Computed values

Compound & Space group & System & Method & Remark & Result & experiment \\
\hline
WTiMo₂S₈ (tungsten titanium molybdenum sulfide) & Imm2, #44 & neutral antisite titanium on the molybdenum sublattice, 24-atom cell & GFN1-xTB (tight binding) & doubtful: it relaxed to a cell whose proportions differ from the given one's by over 8% & electronic DOS in a window of about ±0.4 eV centered on the Fermi energy 0.632 states/eV per atom & - \\
A15 niobium-germanium & - & Y$_{\mathrm{Nb}}$, sublattice concentration 1/24 & HSE06 & doubtful: the average over energy may be far from the value at the Fermi level itself, and can even change the other way & electronic DOS in a window of about ±0.4 eV centered on the Fermi energy 0.777 states/eV per atom & - \\
BaMn$_{2}$Bi$_{2}$ & #139 & Se$_{\mathrm{Bi}}$, sublattice concentration 1/10 & MACE-MPA-0 (machine-learned potential) & not the ground state & substitution energy E$_{sub}$ -1.19 eV & - \\
Sc$_{2}$HfZr$_{2}$Co$_{2}$ & #1 & - & WC & - & electronic DOS in a window of about ±0.4 eV centered on the Fermi energy 1.157 states/eV per atom & - \\
Mn$_{2}$FeGa & #225 & (1 1 0) surface plane, 8.2 Å thick & rVV10 & - & workfunction 4.88 eV & - \\
SrScIn & - & (100) film, about 7 Å thick (on the ordered crystal's own axes), with Mg for the outermost In & HSE06 & - & electronic DOS in a window of about ±0.2 eV centered on the Fermi energy 0.831 states/eV per atom & - \\
Na$_{2}$BaSiSe$_{4}$ & #121 & (1 0 0) surface plane, 11.1 Å thick & SCAN+rVV10 & - & conduction band minimum below the vacuum level 3.35 eV & - \\
Cu$_{2}$HgSnS$_{2}$Se$_{2}$ & #5 & Br$_{\mathrm{S}}$, sublattice concentration 1/8 & HSE06 & - & computed widest band gap in the vicinity of the Fermi level 0.306 eV; computed gap between the highest occupied and lowest unoccupied levels 0.000 eV & - \\
Nb$_{2}$Ru$_{6}$B & #225 & W$_{\mathrm{Nb}}$, sublattice concentration 1/8 & r²SCAN & - & lattice parameter along the a axis 7.892 Å; average bond length at the dopant site (12 nearest neighbors) 2.762 Å; per-atom volume change ΔV/V$_{0}$ -0.330 % & - \\
Pd$_{2}$SnSe$_{3}$ & #147 & neutral Ne$_{\mathrm{i}}$, supercell size: 36 atoms & r²SCAN & - & electronic DOS in a window of about ±0.4 eV centered on the Fermi energy 0.472 states/eV per atom & - \\
CaLaY$_{2}$C$_{8}$ & #74 & - & PET-OMAD-S (machine-learned potential) & - & cell volume per atom 14.7 Å3/atom & - \\
Sc$_{3}$GaAlN$_{5}$ & #160 & P$_{\mathrm{N}}$ (site 4 of 5), sublattice concentration 1/20 & r²SCAN & - & lattice parameter along the a axis 3.139 Å; unit-cell edge length c 37.93 Å; average bond length at the dopant site (6 nearest neighbors) 2.350 Å; per-atom volume change ΔV/V$_{0}$ 3.625 % & - \\
CaCuBi & #62 & (0 1 0) surface plane, 6.9 Å thick & HISS & - & computed bandgap 0.50 eV & - \\
SrNiO3 & P63mc & - & GGA-PBEsol & - & lowest q = 0 optical phonon frequency ν$_{opt}$ (minus sign if imaginary) 87.12 cm-1 & - \\
BaCuGa3 & I4mm & - & r2SCAN+D3(BJ)-ATM & - & cell volume per atom 21.0 Å3/atom & - \\
cubic barium stannate & - & - & HSE06 & - & cell volume per atom 14.0 Å3/atom & volume = 13.87 Å³/atom (diffraction) \\